Cd3Zn3Se2Te4 (Cm)
functional: r2SCAN+D3(BJ)
remark: doubtful: it includes the strain energy of another functional's geometry
formation energy: -0.57 eV/atom

WCo (Pmma), +0.75% biaxial strain in the (001) plane
functional: HSE06
calculated VBM–CBM gap: 0.00 eV

Cu3AlNi2O6 (C2/m)
functional: SCAN+rVV10
near-Fermi-level density of states (DOS, window half-width ≈ 0.4 eV): 0.362 states/eV per atom
spin polarization ratio near the Fermi energy: 87.58 %
maximum site-projected spin moment: 1.194 μ_B

Mn3FeNi2 (P4/mmm), -3% biaxial strain in the (110) plane
functional: MEAM (force field)
cell volume per atom: 11.4 Å^3/atom

MoZnSb (I4mm)
functional: PBEsol
lowest zone-center optical phonon frequency (negative if imaginary): 157.4 cm^-1
phonon-induced electrical resistivity parallel to the basal plane at room temperature: 51.84 μΩ cm
c-axis resistivity due to electron-phonon scattering at room temperature: 79.25 μΩ cm
λep: 0.511
electron mean free path at room temperature: 2.497 nm

BaMgGaSn2 (I-4m2)
functional: SevenNet-0 (machine-learned potential)
lowest zone-center optical phonon frequency (negative if imaginary): 16.12 cm^-1

In3BN2As2 (Cm), on the lattice of Ga3BN2As2
functional: r2SCAN
near-Fermi-level density of states (DOS, window half-width ≈ 0.2 eV): 0.080 states/eV per atom

PtNiGe2 (Pmc21)
functional: HSE06
near-Fermi-level density of states (DOS, window half-width ≈ 0.2 eV): 0.195 states/eV per atom

sodium triniobate (C2/c)
functional: MACE-MPA-0+D3(BJ) (machine-learned potential)
formation energy: -2.70 eV/atom

Mg3HgO4 (Pmmm)
functional: HSE06
calculated VBM–CBM gap: 1.24 eV

TiHf4AlC2 (P-6m2)
functional: PBEsol
cell volume per atom: 16.3 Å^3/atom

SrZn2In (F-43m)
functional: rSCAN
near-Fermi-level density of states (DOS, window half-width ≈ 0.2 eV): 0.335 states/eV per atom

Cr3Si (Fm-3m), -0.8% uniaxial strain along [001]
functional: PBEsol
lowest zone-center optical phonon frequency (negative if imaginary): 185.6 cm^-1

CZTS (P-42c)
functional: r2SCAN
energy relative to the I-4 phase: 0.99 meV/atom

CaAlF6 (Fm-3m)
functional: PBEsol
near-Fermi-level density of states (DOS, window half-width ≈ 0.2 eV): 1.377 states/eV per atom
G_Hill: 20.00 GPa
Hill Young's modulus EH: 53.99 GPa
elastic tensor component C11: 145.0 GPa
elastic tensor component C12: 17.33 GPa
elastic tensor component C44: 6.70 GPa

beryllium oxide (P6_3/m)
functional: SG4
cell volume per atom: 8.1 Å^3/atom
expt.: BeO (P63mc): volume 6.90 Å³/atom (diffraction)